Simulation summary

Hg3PClI2 (No. 6) was studied in SCAN+rVV10, where its computed smallest valence-to-conduction band gap at the same k-point equals 1.013 eV.
Within HSE06 hybrid DFT, Zn2TiSnO6 (R3) is found to have a computed smallest valence-to-conduction band gap at the same k-point of 4.736 eV.
Within HISS+SOC, CdZn3Se3Te (No. 25) ([010] axis strained uniaxially by +1.2%) is found to have a computed smallest valence-to-conduction band gap at the same k-point of 1.949 eV, a strain energy of 0.811 meV atom⁻¹ and a uniaxial tensile stress (negative in compression) of 0.845 GPa.
BaMg2SeS2 (No. 71) was studied in HSE06 hybrid DFT, where its computed smallest valence-to-conduction band gap at the same k-point equals 2.809 eV.
Within vdW-DF2, InS (No. 58) ((100) in-plane biaxial strain of -1.2%) is found to have a computed smallest valence-to-conduction band gap at the same k-point of 1.362 eV. As measured, unstrained InS (orthorhombic, Pnnm) has a smallest direct gap of 2.58 eV (single crystal, 10 K, optical absorption).
Cs2Cd2SnTe4 (No. 12) ([100] axis strained uniaxially by -3%) was studied in TASK, where its computed smallest valence-to-conduction band gap at the same k-point equals 2.107 eV.
Within mTASK, Zn4SSe2Te (No. 156) is found to have a computed smallest valence-to-conduction band gap at the same k-point of 1.920 eV.
CdI2-type HfSe2 (under +1.2% shear between [1-100] and [11-20]) was studied in rev-vdW-DF2, where its computed smallest valence-to-conduction band gap at the same k-point equals 1.305 eV. As measured, unstrained HfSe2 (1T, P-3m1) has a smallest direct gap of 2.02 eV (reflectivity).
Within DD-RSH-CAM, alpha-AlAsO4 (+1.5% biaxial strain parallel to (0001), zero out-of-plane strain) is found to have a computed smallest valence-to-conduction band gap at the same k-point of 9.508 eV.
Within HISS, Sr3SSe2 (No. 164) ([1-100] axis strained uniaxially by +0.5%) is found to have a computed smallest valence-to-conduction band gap at the same k-point of 4.106 eV, a strain energy of 0.163 meV atom⁻¹ and a uniaxial tensile stress (negative in compression) of 0.354 GPa.
Be2Zn3CdSe2Te4 (No. 5) ([100] axis strained uniaxially by +2%) was studied in r2SCAN+SOC, where its computed smallest valence-to-conduction band gap at the same k-point equals 1.572 eV.
Within HSE06 hybrid DFT, YInO3 (No. 194) is found to have a computed smallest valence-to-conduction band gap at the same k-point of 3.979 eV.